DFT results

Formula & Space group & Case & Theory & Average volume per atom [Å³ per atom] & observed \\
\hline
HfLiNO & Pmmn & - & MACE-MPA-0+D3(BJ) (machine-learned potential) & 10.5 & - \\
YAlO3 (yttrium orthoaluminate) & Imma & under uniaxial strain of -3% in the [100] direction & PET-MAD-S 1.6 (machine-learned potential) & 10.0 & unstrained YAlO3 (P63/mmc): volume 12.34 Å³/atom (diffraction) \\
Cs2RbTlCl4 & I4/mmm & +2% uniaxial strain along [001] & r2SCAN+D3(BJ)-ATM & 38.9 & - \\
La2YSnN & P4/mmm & - & PET-OMAD-S (machine-learned potential) & 24.5 & - \\
WP2 (tungsten diphosphide) & C2/m & under uniaxial strain of -1.5% in the [100] direction & HSEsol & 14.1 & unstrained WP2 (C2/m): volume 14.60 Å³/atom (diffraction) \\
In2Al2P3As & R3m & +2% uniaxial strain along [0001] & mBEEF & 23.8 & - \\
Mg4KSb3 & P4/mmm & - & LDA & 28.4 & - \\
InBa2O3F & P4/nmm & - & HSE06 & 17.3 & - \\
CdHfO3 (cadmium hafnate) & R-3 & +2.4% (10-10) biaxial strain & r²SCAN & 13.5 & - \\
Sn4S5 & I4/m & - & mBEEF & 24.7 & - \\
Al2PtSr & R-3m & - & GGA-PBEsol & 22.5 & - \\
Al3AgCu2 & P4/mmm & - & r²SCAN & 14.2 & - \\
Ag6S2Se & I4/mmm & - & r²SCAN & 20.4 & - \\
ZnHgSeS & Cc & - & r2SCAN50 & 23.7 & - \\
ramsdellite-type titania & - & pressurized to 10 GPa & HSE06 & 10.3 & TiO2 (Pnma) at ambient pressure: volume 11.43 Å³/atom (diffraction) \\
CdZnMg4S6 & C2/m & pressurized to 20 GPa & LDA & 14.7 & - \\